DFT results

crystal	space group	system	functional	remark	volume [Å³/atom]	expt.
AlTaO4	Cmc21	-	PET-OMat-S (machine-learned potential)	-	12	AlTaO4 (C2/m): volume = 11.73 Å³/atom (diffraction)
ordered W$_{0.5}$Mo$_{0.5}$STe	P3m1, no. 156	-	rVV10	-	22	-
WV3SeTe7	Pm	-	r²SCAN+rVV10	-	24	-
CaSrGe	Pnma, no. 62	-	DFT (PBEsol)	-	30	volume = 30.77 Å³/atom (diffraction)
P$_{2}$O$_{3}$	Pccn, no. 56	-	PET-OMAD-S+D3(BJ) (machine-learned potential)	doubtful: it relaxed to a cell whose proportions differ from the given one's by over 8%	13	P2O3 (P21/m): volume = 16.60 Å³/atom (diffraction)
ordered In$_{0.5}$Ga$_{0.5}$Sb	P3m1, no. 156	-	PET-OMat-S (machine-learned potential)	-	33	-
Mo$_{2}$WSi$_{6}$	C222, no. 21	uniaxial strain ε = -0.8% along [001]	DFT (PBE)	-	14	-
Ti7NbN8	C2/m	+2% uniaxial strain along [100]	GFN1-xTB (tight binding)	-	9	-
ordered AlAs$_{0.75}$Sb$_{0.25}$	Cm, no. 8	-	PET-OMAD-S (machine-learned potential)	-	24	-
Mn$_{2}$CaGe$_{2}$	I4/mmm, no. 139	-	DFT (PBE)	-	18	volume = 18.92 Å³/atom (diffraction)
Cu$_{2}$S	Pn$\bar{3}$m, no. 224	-	DFT (PBE)	-	20	Cu2S (P43212): volume = 15.02 Å³/atom (diffraction)
TaSiCSn	Pmm2, no. 25	uniaxial strain ε = -0.5% along [001]	PET-MAD-S 1.6 (machine-learned potential)	-	17	-